Calculated properties

Compound  Space group  Case  Theory  Remark  Result  experiment
tetragonal La₆Sn₃O₂  I4/mmm  -  DFT (PBEsol)  -  volume 28.1 Å³/atom  -
orthorhombic ordered In₀.₂₅Ga₀.₅Al₀.₂₅As  Pmm2  ε_biax = -0.8% in the (001) plane  HSE06 hybrid DFT  without LO-TO splitting  top optical phonon 380 cm-1  -
Mg2AsN3  Cmc21  on the lattice of Mg2SbN3  evGW@r2SCAN  -  computed smallest direct gap 4.244 eV  -
tetragonal V₄WC₄  I4/m  -  r2SCAN meta-GGA  -  volume 10.0 Å³/atom  -
orthorhombic Sb₂ZrO₅  Cmc2₁  -  DFT (PBEsol)  -  volume 14.4 Å³/atom  -
rhombohedral ordered In₀.₂₅Al₀.₇₅P₀.₂₅Sb₀.₇₅  R3m  -  r2SCAN+SOC  -  computed smallest direct gap 0.474 eV  -
infinite-layer SrCuO₂  P4/mmm  [100] axis strained uniaxially by +1.5%  PBEsol+DMFT  -  computed band gap 0.00 eV  unstrained SrCuO2 (Cmcm): band gap 1.42 eV (single crystal, 300 K, polarized absorption)
tetragonal ordered In₀.₂₅Ga₀.₇₅P₀.₅As₀.₅  P4̄m2  -  r2SCAN meta-GGA  -  bulk modulus 75 GPa  -
rhombohedral ordered Mg₀.₄Zn₀.₆S₀.₆Te₀.₄  R3m  [11̄00] axis strained uniaxially by +1%  CAM-B3LYP  doubtful: the k-mesh, or the interpolation on it, may be too coarse  computed band gap 4.87 eV  -
Sn2GeSi5  P-42m  -  DFT (PBEsol)  -  elastic constant C44 55.81 GPa; Poisson's ratio (Hill average) 0.239; Vickers hardness (empirical estimate) 6.935 GPa; longitudinal speed of sound in a polycrystal 5.817 km/s; transverse speed of sound in a polycrystal 3.406 km/s; elastic Debye temperature 391.9 K  -
monoclinic ordered Rb₀.₅Cs₀.₂₅K₀.₂₅AgSe  C2/m  -  r2SCAN+SOC  -  volume 30.0 Å³/atom  -
rhombohedral MgCN₂  R3̄m  ε_biax = +2% in the (112̄0) plane  DFT (PBEsol)  -  computed smallest direct gap 4.440 eV  -
RbMgBi  P4/nmm  -0.75% biaxial strain in the (110) plane  DFT-LDA  -  lowest optical phonon at the zone centre (negative if imaginary) 51.70 cm⁻¹  -
rhombohedral Lu₂YAlO₆  R3̄  at the lattice parameters of La₂YAlO₆  DFT (PBEsol)  without LO-TO splitting  top optical phonon 598 cm-1  -
monoclinic ordered Mg₀.₄Cd₀.₂Hg₀.₂Zn₀.₂Se  Cm  -  DFT (PBEsol)  doubtful  mean electronic relative permittivity 7.027; long-wavelength refractive index (mean over directions) 2.651  -
orthorhombic CaMg₂Te₃  Cmcm  -  r2SCAN meta-GGA  -  energy of formation -1.23 eV/atom  -